| formula | space group | method | calculated VBM–CBM gap [eV] | observed |
|---|---|---|---|---|
| cubic Ba$_2$ZrSnO$_6$ | Fm$\bar{3}$m | r2SCAN+SOC | 4.8 | BaZr0.5Sn0.5O3 (alloy, Pm-3m): band gap 4.2 eV (UV-vis diffuse reflectance at room temperature) |